Formula & Symmetry & System & Method & Remark & Result & measured \\
\hline
BaCoSiO4 & P63 & - & r2SCAN+U & - & volume 15.1 Å³/atom & - \\
tetragonal Cs2NiPdF6 & P4/mmm & transition: Néel & r2SCAN+U linear response, Monte Carlo & - & T_N (linear response) 467 K & - \\
tetragonal FeCr2O4 & - & - & r2SCAN+U & - & net magnetization 0.29 μB/atom & FeCr2O4 (spinel, Fd-3m): saturation moment per atom 0.12 μB \\
Ti2ReIr & Fm-3m & - & r2SCAN & - & ρ 13.30 g/cm³; energy above the lowest-energy combination of other phases -98 meV/atom; cohesive energy 6.85 eV/atom; Fermi-level density of states 0.18 per eV per atom & - \\
cubic BaSrCaWO6 & F-43m & - & r2SCAN & - & ρ 6.25 g/cm³; energy above the lowest-energy combination of other phases 38 meV/atom; cohesive energy 6.12 eV/atom & - \\
orthorhombic InCl & Cmcm & gap: HSE06, wavelength: 450, thickness: 500 & an independent-particle absorption spectrum (r2SCAN+rVV10, shifted to HSE06's gap) & - & computed offset of the absorption edge above E_g 0.40 eV; index of refraction at 450 nm 3.11; optical birefringence at 450 nm 0.492 & - \\
hexagonal GdNi3Sn2 & P6/mmm & - & PBE & - & ΔH_f -0.34 eV/atom & - \\
tetragonal PbCrO4 & I41/amd & - & PBE & - & volume 16.3 Å³/atom & PbCrO4 (P21/c): volume 14.62 Å³/atom (diffraction) \\
tetragonal Hf4RuOs3 & I4/mmm & - & r2SCAN & - & ΔH_f -0.80 eV/atom & - \\
BePdF6 & P-1 & - & r2SCAN & - & ΔH_f -2.13 eV/atom & - \\
hexagonal LiSrP & P63/mmc & gap: G0W0, wavelength: 589, thickness: 500 & r2SCAN with independent particles and G0W0's gap, where absorption reaches 1 per μm & by direct transitions alone, 0.10 eV above the indirect gap & absorption onset (α = 1 μm⁻¹) 2.64 eV & - \\
Mg2Ir5ZnB2 & P4/mbm & - & PBE & - & ΔH_f -0.44 eV/atom & - \\